## MnCo$_5$Ga$_2$ in I4/mmm, (100) surface, 4.0 Å thin film
HSE06 hybrid DFT results
computed energy gap: 0.00 eV

## PtAl$_4$Si in R-3m, (10-10) surface, 4.9 Å thin film
r2SCAN meta-GGA results
computed energy gap: 0.00 eV

## gallium diiodide in C2
HSE12s results
computed energy gap: 3.44 eV

## 3R-tungsten disulfide in R3m, sheet, 1L
DFT-LDA results
computed energy gap: 1.82 eV
lab value: WS2 (R3m): optical gap = 2.0 eV (nanostructure, 1 layer, 295 K, photoluminescence)

## PdCu3 in I4/mmm, (100) surface, 9.2 Å film
r2SCAN+SOC results
computed energy gap: 0.00 eV
lab value: bulk PdCu3 (Fm-3m): band gap = 0 eV (a metal, no gap)

## SrYZn2Ga2 in P-3m1
r2SCAN+SOC results
computed energy gap: 0.00 eV

## Na3Cu3P2Se2S6 in P1
HSE06 hybrid DFT results
computed energy gap: 2.90 eV

## Cs$_2$NiPdC$_4$N$_4$Br$_2$ in I4/mmm
HSE06 hybrid DFT results
computed energy gap: 2.85 eV